First-principles data

* SrPdMnSiGe (space group No. 5): HSE06 magnetization M 0.8 μ_B/atom
* iron aluminum silicide Fe5Al4Si (space group No. 123), +3% biaxial strain in the (110) plane, other dimensions held: optB86b-vdW magnetization M 0.3 μ_B/atom
* Cu3Au-type Ni3In: LDA magnetization M 0.1 μ_B/atom
* Zr-Cr-Au compound ZrCrAu8 (space group No. 83), on the lattice of ZrTiAu8: PBEsol magnetization M 0.3 μ_B/atom
* Fe-Rh-In compound FeRh2In (space group No. 123), at 9 GPa: TASK magnetization M 1.1 μ_B/atom
* Fe7Al2 (space group P-3m1): SCAN+rVV10 magnetization M 1.9 μ_B/atom
* nickel tin fluoride NiSnF6 (space group No. 148), -3% uniaxial strain along [0001]: vdW-DF-C09 (remark: doubtful: it relaxed to a cell whose proportions differ from the given one's by over 8%) magnetization M 0.2 μ_B/atom
* tetragonal Fe2B (space group I4/mcm): r2SCAN+rVV10 magnetization M 1.5 μ_B/atom [experiment: saturation moment per atom = 1.27 μB (extrapolated to 0 K)]
* Ti-Co-Ir-Al compound TiCoIrAl (space group No. 47), on the lattice of TiCoNiAl: r2SCAN magnetization M 0.2 μ_B/atom
* Ba-Eu-Zn compound BaEu3Zn2 (space group No. 99): HISS magnetization M 3.8 μ_B/atom
* Mn-V-W compound MnV4W (space group No. 216): HSE06 magnetization M 0.3 μ_B/atom
* Fe-Ni-Ga compound Fe2NiGa (space group No. 216): optB88-vdW magnetization M 1.2 μ_B/atom [experiment: saturation moment per atom = 1.222 μB (inverse Heusler, Hg2CuTi type, SQUID magnetometry)]
* CrPt5 (space group P-62m): TM (remark: not the ground state) magnetization M 0.4 μ_B/atom
* MnSe (space group Pmc21), on the lattice of MnS: HSE06 magnetization M 0.0 μ_B/atom
* MnNi3Ga2 (space group P-3m1), -1.5% biaxial strain in the (0001) plane: HSEsol magnetization M 0.8 μ_B/atom
* nickel cobalt sulfide NiCoS2 (space group No. 166): r2SCAN magnetization M 0.2 μ_B/atom